## ordered Cd0.5Zn0.5O [R3m], -1.5% biaxial strain parallel to (10-10)
PET-MAD-S 1.6 (machine-learned potential) results
minimum optical phonon frequency ω_min at the Γ point (imaginary modes negative): 57.74 cm-1

## cesium bismuth titanium oxide (CsBiTi2O6) [P4/mmm]
GGA-PBE results
D_calc: 6.909 g/cc
mean nearest-neighbor separation: 2.142 Å
unit-cell edge length a: 4.046 Å
lattice parameter c: 7.834 Å
mean bond length between the Bi site and its 12 nearest neighbours: 2.716 Å

## Sb2Te3, 2D form, strained +1.5% along both in-plane axes
LDA results
ionization potential: 5.25 eV

## ordered Ge1.5Si1.5N4 [P-6], -3% biaxial strain parallel to (0001)
LAK results
hole effective mass (harmonic mean over directions): 1.320 m_0

## ordered TiS1.25Se0.75 [P3m1], 10% unlike-species pairs, P3m1 ordering
PBE+D3(BJ) results
volume: 19.4 Å³ per atom

## Zn3Pb2SiCl18, sheet
r²SCAN results
calculated E_g (direct): 1.849 eV

## AlB3Sb4 [P-43m], +2.25% [001]/[110] shear strain
B3PW91 results
calculated electronic band gap: 0.86 eV

## ordered Zr0.5Ti0.5NCl [Pmm2]
PBE+D3(BJ) results
remark: doubtful
average ε_∞: 6.976
direction-averaged n(0): 2.641

## ThCr2Si2-type BaCo2As2
r²SCAN results
magnetization M: 0.25 μB/atom

## Mo4GaSe8 [F-43m]
LAK results
magnetization M: 0.08 μB/atom

## strontium titanium nickel antimonide (SrTiNi2Sb2) [R3m]
r2SCAN+rVV10 results
density of states within about 0.2 eV of the Fermi energy: 0.239 states/eV per atom

## Cd3BeS3Se [R3m], +4.5% shear strain between [1-100] and [11-20]
r²SCAN results
strain energy per atom: 3.802 meV atom⁻¹
shear component of the stress tensor: 1.174 GPa

## MgZnO2 [R3m], +0.8% biaxial strain in the (0001) plane
GGA-PBEsol results
unit-cell edge length a: 3.260 Å
lattice parameter c: 15.61 Å
D_calc: 4.218 g/cc
mean nearest-neighbor separation: 1.976 Å
shortest O nearest-neighbour distance: 1.974 Å
largest O–ligand distance in the first coordination shell: 1.993 Å

## ordered Sn0.5Ge0.25Si0.25 [P-4m2], uniaxial [110] strain of -1%
GGA-PBE results
strain energy per atom: 0.505 meV atom⁻¹
uniaxial stress (tension positive): -0.559 GPa

## α-Ga2O3 [R-3c], -1% biaxial strain parallel to (0001)
GFN1-xTB (tight binding) results
remark: without LO-TO splitting
highest optical phonon frequency at Γ: 545 cm-1
measured: Ga2O3 (corundum, R-3c): highest zone-centre phonon = 686.7 cm⁻¹ (film, Raman scattering)

## ZrSi4C5 [R3m]
SevenNet-l3i5+D3(BJ) (machine-learned potential) results
shear modulus (VRH average): 42.83 GPa
VRH-averaged elastic modulus E: 119.4 GPa
second-order elastic constant C11: 334.4 GPa
second-order elastic constant C12: 120.7 GPa
second-order elastic constant C13: 96.40 GPa
second-order elastic constant C33: 390.0 GPa

## Sb4GaVO10 [Cm], -2.4% biaxial strain in the (001) plane
GGA-PBE results
strain energy per atom: 7.007 meV atom⁻¹
average of the two in-plane principal stresses (tension taken as positive): -2.899 GPa

## tantalum vanadium oxide (Ta3VO10) [Pm], -0.75% biaxial strain parallel to (100)
GGA-PBEsol results
volume: 13.2 Å³ per atom

## CoBiSbTe4, 2D form
HSEsol results
remark: doubtful: this k-mesh is coarse for a metal
WF: 4.42 eV

## cubic GeSe
rev-vdW-DF2 results
volume: 22.4 Å³ per atom
measured: GeSe (Pnma): volume = 22.57 Å³/atom (diffraction)

## cubic perovskite YAlO3 [Pm-3m]
GGA-PBE results
conduction-band effective mass: 0.46 m_0

## yttrium vanadium cobalt carbide (YVCo3C) [P6/mmm]
GGA-PBE results
highest spin moment of any atom: 0.000 Bohr magnetons

## lanthanum scandium niobium oxide (LaScNb2O8) [I-4], uniaxial [001] strain of -3%
GGA-PBEsol results
calculated E_g (direct): 3.569 eV

## lithium indium titanium oxide (LiInTi2O6) [R3]
SevenNet-0 (machine-learned potential) results
shear modulus (VRH average): 55.81 GPa
VRH-averaged elastic modulus E: 145.1 GPa
second-order elastic constant C11: 228.9 GPa
second-order elastic constant C12: 103.8 GPa
second-order elastic constant C13: 66.84 GPa
second-order elastic constant C33: 174.1 GPa